formula & symmetry & theory & result & expt. \\
\hline
rhombohedral Be$_{2}$As$_{2}$O$_{7}$ & R$\bar{3}$ & r2SCAN+rVV10 & calculated direct band gap 4.90 eV & - \\
K3CuO3 & P63/m & r²SCAN & calculated direct band gap 0.92 eV & - \\
RbCaF3 & Pm-3m & HSE & calculated direct band gap 8.71 eV; mass density 3.37 g/cm3; decomposition energy ΔE$_{d}$ (compound minus competing phases) -18 meV atom⁻¹ & band gap = 10.9 eV, density = 3.429 g/cm³ (cubic perovskite, 298 K, X-ray density) \\
PON & I212121 & optB86b-vdW & calculated direct band gap 5.67 eV & - \\
monoclinic Li$_{2}$MgSnSe$_{4}$ & P2/m & HSE & calculated direct band gap 1.06 eV & Li2MgSnSe4 (orthorhombic diamond-like, Pmn21): band gap = 2.62 eV (powder, 300 K, UV-vis-NIR diffuse reflectance) \\
tetragonal BaCuTeF & P4/nmm & HSE & calculated direct band gap 1.94 eV & band gap = 2.3 eV (298 K, bulk sample) \\
Cs3Sb7 & R3 & HSEsol & calculated direct band gap 1.27 eV; mass density 4.17 g/cm3; decomposition energy ΔE$_{d}$ (compound minus competing phases) 87 meV atom⁻¹ & - \\
rhombohedral Ba$_{2}$PbV$_{2}$O$_{8}$ & R$\bar{3}$m & r²SCAN & calculated direct band gap 3.73 eV & - \\